Calculated properties

| crystal | space group | case | theory | remark | result | expt. |
|---|---|---|---|---|---|---|
| CrMn2Pd | Fm-3m | - | r2SCAN+rVV10 | - | magnetization M 3.11 μB/atom | - |
| Pt2AgAu | P2/m | -1% biaxial strain in the (001) plane | rev-vdW-DF2 | - | density of states within about 0.2 eV of the Fermi energy 0.471 states/eV per atom; mean Fermi velocity ⟨v<sub>F</sub>⟩ 6.571 10⁵ m/s; E<sub>strain</sub> 3.431 meV/atom; direction-averaged in-plane stress σ<sub>ip</sub> (positive for tension) -3.629 GPa | - |
| Sc<sub>3</sub>Ru<sub>2</sub>Cu | Cmmm | - | r2SCAN meta-GGA | - | theoretical density 6.737 g cm⁻³; average nearest-neighbor distance 2.747 Å; a-axis lattice constant 4.523 Å; cell parameter along the b axis 13.44 Å; lattice parameter c 3.248 Å; average of the 8 shortest interatomic distances from the Cu site 2.802 Å | - |
| RbAlPH | P6<sub>3</sub>mc | +3% biaxial strain parallel to (0001), zero out-of-plane strain | PET-OMAD-S (machine-learned potential) | - | E<sub>strain</sub> 12.89 meV/atom; direction-averaged in-plane stress σ<sub>ip</sub> (positive for tension) 3.056 GPa | - |
| CsCdAs | C2/m | - | DFT (PBEsol) | without LO-TO splitting | highest optical phonon frequency at Γ 208 1/cm | - |
| RbHI2 | I4/mcm | - | SevenNet-0 (machine-learned potential) | - | cell volume per atom 43.5 Å^3/atom | - |
| MgSn3 | I4/mmm | - | HSE06 hybrid DFT | - | formation energy per atom 0.05 eV/atom | - |
| Cu3Au-type VPt<sub>3</sub> | - | -2% axial strain in the [111] direction | DFT (PBEsol) | without LO-TO splitting | highest optical phonon frequency at Γ 203 1/cm | - |
| Hf<sub>3</sub>RuZn<sub>2</sub> | P4/mmm | - | DFT-LDA | - | density of states within about 0.2 eV of the Fermi energy 0.354 states/eV per atom | - |
| NaCl-type BaO | - | +1% equibiaxial strain in (001) | rigid-ion Morse (force field) | without LO-TO splitting | highest optical phonon frequency at Γ 280 1/cm | unstrained BaO (Fm-3m): highest zone-centre phonon 146 cm⁻¹ (infrared TO mode) |
| K<sub>3</sub>Au<sub>2</sub>I | P4/mmm | - | r2SCAN meta-GGA | - | min. optical phonon freq. at Γ (imag. as negative) 28.72 1/cm | - |
| Ni2Ga2Sn | P-3m1 | - | PET-OMat-S (machine-learned potential) | without LO-TO splitting | highest optical phonon frequency at Γ 259 1/cm | - |
| Mo<sub>7</sub>Ge | Pm-3 | - | MACE-MPA-0 (machine-learned potential) | - | polycrystalline longitudinal sound velocity 6.106 km s⁻¹; shear sound speed (polycrystalline) 2.769 km s⁻¹; Debye temperature from elastic constants 372.9 K | - |
| InAl<sub>2</sub>P<sub>2</sub>Sb | Cm | +2.4% axial strain in the [100] direction | PET-OMat-S (machine-learned potential) | - | E<sub>strain</sub> 4.588 meV/atom; longitudinal stress in uniaxial tension (+) or compression (−) 2.429 GPa | - |
| HfTiWSi<sub>6</sub> | P2 | - | AM05 | - | cell volume per atom 14.1 Å^3/atom | - |
| InAl3PSb3 | R3m | -3% uniaxial strain along [11-20] | DFT-LDA | - | E<sub>strain</sub> 6.893 meV/atom; longitudinal stress in uniaxial tension (+) or compression (−) -2.686 GPa | - |
| K2HfCl2I4 | C2/m | +1.2% uniaxial strain along [001] | HSE06 hybrid DFT | - | calculated lowest direct bandgap 3.047 eV | - |
| Au<sub>2</sub>Se<sub>2</sub>BrCl | P1 | - | PET-OMAD-S+D3(BJ) (machine-learned potential) | - | cell volume per atom 24.4 Å^3/atom | - |
| half-Heusler ScPtBi | - | - | DFT (PBEsol) | - | formation energy per atom -0.96 eV/atom | - |
| InGa5N4As2 | P1 | - | HSE06 hybrid DFT | - | density of states within about 0.4 eV of the Fermi energy 0.030 states/eV per atom; mixing enthalpy with respect to Imm2 In<sub>3</sub>N<sub>2</sub>As and Imm2 Ga<sub>3</sub>N<sub>2</sub>As 4.498 meV/atom | - |
| Co<sub>2</sub>PtNi | I4/mmm | -3% equibiaxial strain in (100) | HSE06 hybrid DFT | - | calculated bandgap 0.00 eV | - |
| Ta<sub>3</sub>W<sub>2</sub>Cu | P4/mmm | - | HSE06 hybrid DFT | - | cell volume per atom 16.3 Å^3/atom | - |
| In<sub>5</sub>Ga<sub>2</sub>Sb<sub>7</sub> | R3m | - | PET-OMAD-S (machine-learned potential) | without LO-TO splitting | highest optical phonon frequency at Γ 205 1/cm | - |
| KNbTe<sub>2</sub> | P-6m2 | - | SCAN0 | - | calculated lowest direct bandgap 1.784 eV | - |